Formula; Space group; System; Functional; Result; measured
tetragonal gallium aluminum nitride Ga2AlN3; No. 119; -; PBEsol; "density 5.208 g cm⁻³; average nearest-neighbor distance 1.921 Å; lattice constant a 3.156 Å; unit cell dimension c 13.34 Å; mean bond length between the Ga site and its 4 nearest neighbours 1.947 Å"; -
cubic cadmium telluride; -; +0.5% equibiaxial strain in (001); PBEsol on HSE06 bands + SOC; "direction-averaged μ_e at 300 K 1287 cm²/(V s); electron mobility (strain-plane average, 300 K) 1284 cm²/(V s); 300 K electron mobility, perpendicular to the plane of strain 1293 cm²/(V s); direction-averaged hole drift mobility at 300 K 101.5 cm²/(V s); 300 K average hole mobility in the plane of the applied strain 97.41 cm²/(V s); μ_h (300 K, perpendicular to the strained plane) 109.6 cm²/(V s)"; "unstrained CdTe (F-43m): hole mobility 100 cm²/(V s) (295 K); unstrained CdTe (zinc blende, F-43m): electron mobility 1000 cm²/(V s) (approximate)"
L12 Ir3Zr; No. 221; -; vdW-DF2; calculated band gap E_g 0.0 eV; -
rhombohedral germanium telluride; -; -; r2SCAN; direction-averaged hole mass m_h (harmonic mean) 0.211 m_e; hole mass 0.3 m_e (2e+20 carriers per cm³, density-of-states)